{"formula": "rock-salt KCl", "sg": "Fm-3m", "case": "(001) surface, 15.6 Å film", "xc": "PBE0@PBE", "electron affinity (EA) [eV]": 0.61, "experiment": "KCl (Fm-3m): electron affinity = 0.413 eV"}
{"formula": "(100) BiSrO₂I surface", "sg": "Cmcm", "case": "11.7 Å thick film", "xc": "MACE-MPA-0 (machine-learned potential)", "surface energy [J/m^2]": 0.81}
{"formula": "(112̄0) MoNbCN surface", "sg": "P6₃mc", "case": "4.4 Å thick film", "xc": "PET-MAD-S 1.6 (machine-learned potential)", "surface energy [J/m^2]": 2.93}
{"formula": "(010) fergusonite NbYO₄ surface", "case": "5.5 Å thick film", "xc": "HSE06@PBE", "computed energy band gap [eV]": 5.95, "experiment": "bulk NbYO4 (monoclinic fergusonite, C2/c): band gap = 4.56 eV (powder, 300 K, diffuse reflectance)"}
{"formula": "SnTaTe₄", "sg": "P2/m", "xc": "rVV10", "average interlayer spacing [Å]": 6.463}
{"formula": "NiFe₂", "sg": "C2/m", "xc": "GGA-PBEsol", "mean atomic volume [Å³ per atom]": 10.9}
{"formula": "NiAs-type PdSb", "xc": "GGA-PBE", "density of states within about 0.2 eV of the Fermi energy [states/eV per atom]": 0.426, "average electron speed at the Fermi level [10⁵ m/s]": 8.292}
{"formula": "SnMg₂SiN₄", "sg": "Pc", "xc": "PET-OMat-S (machine-learned potential)", "Debye temperature from elastic constants [K]": 613.9}
{"formula": "Heusler Co₂MnSi", "case": "Zn at the Si position, substituted fraction x = 1/8", "xc": "GGA-PBEsol", "density of states within about 0.4 eV of the Fermi energy [states/eV per atom]": 0.402, "total magnetic moment per cell [Bohr magnetons]": 38, "largest local spin magnetic moment μ_spin [Bohr magnetons]": 2.895}
{"formula": "ordered Ta₀.₅Nb₀.₅P", "sg": "Pc", "xc": "GGA-PBEsol", "shortest nearest-neighbor distance [Å]": 2.511}
{"formula": "GaInSSe", "sg": "Cm", "case": "sheet, 2-layer", "xc": "HSE06@PBE", "computed minimum direct band gap [eV]": 2.154}
{"formula": "Mo₅Ti₂", "sg": "C2/m", "xc": "MACE-MPA-0 (machine-learned potential)", "formation energy [eV/atom]": -0.12}